Calculated properties

NbTa2W3 (space group Amm2, #38) by TPSS (remark: doubtful: it includes the strain energy of another functional's geometry) => ΔHf -0.07 eV per atom
Ti2Sn2Te3SSe4 (space group P1), +1.2% shear strain between [010] and [001] by PBEsol0 => calculated electronic band gap 1.56 eV
NbMo2Si6 (space group C222) by r²SCAN => mean atomic volume 13.7 Å3/atom
SrPt5 (space group P6/mmm, #191), -1.2% equibiaxial strain in (10-10) by HSE => mean atomic volume 18.3 Å3/atom [experimental value: unstrained SrPt5 (P6/mmm): volume = 18.35 Å³/atom (diffraction)]
Pt2Ag2Zn (space group I4/mmm, #139) by DFT-LDA (remark: without LO-TO splitting) => highest optical phonon frequency at Γ 231 cm^-1
Zr4N3 (space group Cmmm, #65) by rMS-RPBEl => mean atomic volume 13.9 Å3/atom
YGaOSe2 (space group P4/nmm, #129) by DFT-LDA => me* 0.61 m0
Sr2Zn2In2CdGa3 (space group C2) by GGA-PBEsol => bulk modulus K 52 GPa
YBS3 (space group C2/m, #12) by GGA-PBEsol => εs 14.1
MnP-type NiGe, under uniaxial strain of -3% in the [010] direction by r2SCAN+rVV10 (remark: doubtful) => strain energy 2.942 meV atom⁻¹
Li2In2S3Se (space group C2, #5) by GGA-PBEsol => hole eff. mass (directional harmonic avg.) 0.547 m0, isotropic shear modulus μ (Hill approximation) 15.50 GPa, VRH-averaged elastic modulus E 40.90 GPa, Poisson's ratio (Hill) 0.320, polycrystalline longitudinal elastic wave velocity vl 3.951 km/s
BeZnCdS2Se (space group P2_1, #4) by SG4 => me* 0.19 m0
LuAlWO6 (space group P312, #149) by GGA-PBEsol => c13 110.6 GPa, c33 214.2 GPa, c44 89.05 GPa, Poisson's ratio (Hill) 0.289, polycrystalline longitudinal elastic wave velocity vl 6.044 km/s, polycrystalline transverse sound velocity 3.294 km/s
CoAsO4 (space group C2/m), +2.4% biaxial strain in the (100) plane by HSE06+D3(BJ) (remark: without LO-TO splitting) => highest optical phonon frequency at Γ 700 cm^-1
Zr3HfAl8 (space group P3m1, #156) by r²SCAN (remark: doubtful) => intrinsic resistivity at 300 K 36.3 μΩ-cm
BaTiN2 (space group P4/nmm, #129) by HSE => ΔHf -1.39 eV per atom